| formula | symmetry | measured | functional | result |
|---|---|---|---|---|
| cadmium ferrite (CdFe2O4) | - | a = 8.69 Å (cF56) | revPBE | unit-cell parameter a 8.852 Å |
| C40 CrSi2 | P6222 | a = 4.422 Å | PBE0 | unit-cell parameter a 4.346 Å; unit-cell edge length c 6.276 Å |
| Cr3Si | Pm-3n | a = 4.56 Å (cubic) | PBEsol | unit-cell parameter a 4.465 Å |
| C15 Fe2Zr | Fd-3m, #227 | a = 7.06 Å | revPBE+D3 | unit-cell parameter a 6.938 Å |
| cubic cadmium fluoride | - | a = 5.411 Å (fluorite) | PBEsol | unit-cell parameter a 5.383 Å |
| AlLiSi2O6 | C2/c, #15 | a = 9.466, b = 8.394, c = 5.22 Å (295 K, synchrotron powder XRD, on the paper's own axes) | revPBE+D3 | unit-cell parameter a 9.515 Å; lattice parameter b 8.380 Å; unit-cell edge length c 5.234 Å; lattice angle β 110.25 ° |
| HfAu3 | Pmmn | - | PBEsol | unit-cell parameter a 4.781 Å; lattice parameter b 6.002 Å; unit-cell edge length c 4.887 Å |
| Ru3Ba4O10 | Cmce, #64 | a = 5.776, b = 13.271, c = 13.083 Å (single crystal, 295 K, single-crystal X-ray diffraction, on the paper's own axes) | BEEF-vdW | unit-cell parameter a 5.846 Å; lattice parameter b 13.385 Å; unit-cell edge length c 13.306 Å |
| potassium tungstate | C2/m, #12 | a = 12.39, b = 6.105, c = 7.56 Å (crystal structure determination, on the paper's own axes) | PBEsol | unit-cell parameter a 12.325 Å; lattice parameter b 6.098 Å; unit-cell edge length c 7.520 Å; lattice angle β 115.97 ° |
| lanthanum copper oxysulfide | P4/nmm, #129 | a = 3.996, c = 8.517 Å (powder, X-ray diffraction) | SCAN | unit-cell parameter a 3.966 Å; unit-cell edge length c 8.517 Å |
| Cd3Cs2Te4 | Ibam, #72 | a = 6.667, b = 13.01, c = 15.39 Å (diffraction, on the paper's own axes) | PBEsol | unit-cell parameter a 6.691 Å; lattice parameter b 13.129 Å; unit-cell edge length c 15.290 Å |
| rubidium hexafluorozirconate | P-3m1, #164 | a = 6.16, c = 4.82 Å (diffraction) | PBE+D3 | unit-cell parameter a 6.181 Å; unit-cell edge length c 4.844 Å |
| BaV2O6·H2O | P212121, #19 | - | SCAN | unit-cell parameter a 7.369 Å; lattice parameter b 8.979 Å; unit-cell edge length c 9.746 Å |
| sodium oxide | Fm-3m, #225 | a = 5.55 Å (fluorite, X-ray diffraction) | HSE06 | unit-cell parameter a 5.519 Å |
| β-sodium borohydride | P42/nmc, #137 | a = 4.332, c = 5.869 Å (10 K, neutron powder diffraction) | LDA | unit-cell parameter a 4.161 Å; unit-cell edge length c 5.665 Å |
| BiTeCl | P63mc | a = 4.241 Å | PBE | unit-cell parameter a 4.306 Å; unit-cell edge length c 13.978 Å |